Calculated properties

## Sr3NBi (Pm-3m), Ge substituting for N, 1 in 7
DFT-r2SCAN results
remark: doubtful
total magnetic moment per cell: 0.185 μ_B
maximum spin magnetic moment on a single atom: 0.065 μ_B

## CePd2In (P63/mmc), (10-10) surface plane, 8.0 Å thick
DFT-r2SCAN results
remark: doubtful: it includes the strain energy of another functional's geometry
specific surface energy: 1.46 J/m²

## orthorhombic Ca<sub>2</sub>SnTe<sub>3</sub> (No. 71), Bi<sub>Sn</sub>, 11.1% Bi-doped
DFT-r2SCAN results
theoretical widest band gap in the vicinity of the Fermi level: 1.079 eV
theoretical highest occupied to lowest unoccupied eigenvalue gap: 0.000 eV

## wurtzite GaAs, Pd<sub>Ga</sub>, 1-in-18 replacement
SevenNet-l3i5 (machine-learned potential) results
substitution energy E<sub>sub</sub>: 1.11 eV

## tetragonal LaVO<sub>4</sub>, Gd<sub>V</sub>, 1-in-6 replacement
HSE12 results
theoretical widest band gap in the vicinity of the Fermi level: 1.774 eV
theoretical highest occupied to lowest unoccupied eigenvalue gap: 1.648 eV
total magnetic moment per cell: 5 μ_B
maximum spin magnetic moment on a single atom: 6.689 μ_B
experiment: undoped LaVO4 (monoclinic monazite, P21/c): band gap = 3.4 eV (powder, 300 K, diffuse reflectance)

## Sr2CuP2O8 (C2/m), neutral O interstitial, 26-atom cell
DFT-HSE06 results
remark: not the ground state; doubtful
theoretical widest band gap in the vicinity of the Fermi level: 3.383 eV

## hexagonal HfCu<sub>2</sub>Al (No. 194)
DFT-HSE06 results
remark: doubtful: it includes the strain energy of another functional's geometry
E<sub>f</sub>: -0.32 eV atom⁻¹

## Mg3Y3Ir2Zn (P31m), neutral Zn interstitial, 27-atom cell
DFT-PBEsol results
density of states within about 0.4 eV of the Fermi energy: 0.631 states/eV per atom

## YI<sub>3</sub>, 2D form
vdW-DF-cx results
E<sub>vac</sub> − E<sub>CBM</sub>: 3.48 eV

## orthorhombic AgCuF<sub>3</sub> (No. 62)
SevenNet-l3i5 (machine-learned potential) results
E<sub>f</sub>: -1.34 eV atom⁻¹

## PdNiGe (P-62m), (10-10) surface, 21.5 Å film
r2SCAN+rVV10 results
E<sub>vac</sub> − E<sub>F</sub>: 4.73 eV

## LiNaPb2Br5Cl (P1)
TASK results
theoretical bandgap energy: 4.61 eV